| Formula | Symmetry | System | Functional | Remark | Result | lab value |
|---|---|---|---|---|---|---|
| orthorhombic TaMo2Co8Ni | Pmm2 | - | MACE-MPA-0 (machine-learned potential) | without LO-TO splitting | highest optical phonon frequency at Γ 250 1/cm | - |
| rhombohedral Ru4PbSi3 | R3 | - | rSCAN | - | formation energy -0.2 eV/atom | - |
| ferric vanadate-II | - | +0.75% shear strain between [010] and [001] | PET-OMat-S (machine-learned potential) | - | E_strain 0.135 meV/atom; τ_shear 0.432 GPa | - |
| rhombohedral RbAuC2N2 | R-3 | +1.6% biaxial strain in the (0001) plane, other dimensions held | PBEsol+D3(BJ) | - | computed energy gap 3.4 eV | - |
| InN | F-43m | +1% uniaxial strain along [111] | GFN1-xTB (tight binding) | without LO-TO splitting | highest optical phonon frequency at Γ 423 1/cm | InN (F-43m): highest zone-centre phonon = 457 cm⁻¹ (film, Raman scattering) |
| hexagonal KSrCO3F | P-6m2 | - | DFT-PBE | - | computed Eg (direct) 4.105 eV | optical gap = 6.36 eV (single crystal, UV transmission cut-off wavelength) |
| wurtzite Si0.5Ge0.5 | - | - | GFN1-xTB (tight binding) | - | V/N 23 Å³ per atom | - |
| cubic iron monoaluminide | Pm-3m | +1.6% biaxial strain in the (001) plane | DFT (LDA) | - | computed energy gap 0.0 eV | unstrained FeAl (Pm-3m): band gap = 0 eV (metallic, no gap) |